Ta2WB6 (space group R-3m, #166) | N12 | ΔE_f: -0.6 eV per atom
FeCo2PdN (space group P4/mmm, #123), +3.38% [110]/[001] shear strain | LDA+SOC | DOS near E_F (about ±0.2 eV): 1.102 states/eV per atom | max. atomic spin moment m_s: 2.572 μ_B | largest absolute orbital contribution to an atom's magnetic moment: 0.064 μ_B
ordered In0.8Al0.2Sb (space group Imm2, #44) | r²SCAN+D3(BJ) | harmonic mean of the directional hole effective masses: 0.081 m₀
AlBN2 (space group P-4m2, #115), +1.5% equibiaxial strain in (110) | BLYP | E_strain: 5.166 meV/atom | average in-plane stress (tensile positive): 6.567 GPa
HfTaAg (space group P4/nmm, #129) | r²SCAN | (ρλ)_c: 17.93 10⁻¹⁶ Ω m²
ordered Sn0.75Ge0.25O2 (space group P-4m2, #115), P = 5 GPa | r²SCAN | ε_s: 12
HfRuAl2 (space group F-43m, #216), at the lattice parameters of TiRuAl2 | r²SCAN | mean nearest-neighbor separation: 2.649 Å | average distance from the Hf site to its 8 nearest neighbors: 2.649 Å
Al2SnSe (space group I-42d), +2% biaxial strain in the (110) plane | rVV10 | theoretical E_g (direct): 0.693 eV
YTaO4 (space group Cmc21, #36) | HSE | ΔE_f: -3.3 eV per atom [measured: YTaO4 (M' monoclinic, P2/c): formation enthalpy = -2067 kJ/mol (powder, 298 K, oxide melt solution calorimetry with literature oxide enthalpies)]
zinc-blende GaAs | GGA-PBEsol | atomic volume: 23 Å³/atom [measured: volume = 22.59 Å³/atom (diffraction)]
Y2C electride (space group R-3m), +4.5% shear strain between [11-20] and [1-100] | HSE | DOS near E_F (about ±0.2 eV): 0.553 states/eV per atom | average Fermi velocity: 2.396 10⁵ m/s | E_strain: 8.513 meV/atom | τ: 2.619 GPa
TaRu5Si4 (space group P4/mmm) | GAM | c33: 456.3 GPa | c44: 143.0 GPa | Hill-averaged Poisson ratio: 0.286 | polycrystalline longitudinal sound velocity: 6.817 km/s | polycrystalline shear wave velocity: 3.729 km/s | Θ_D (elastic): 529.5 K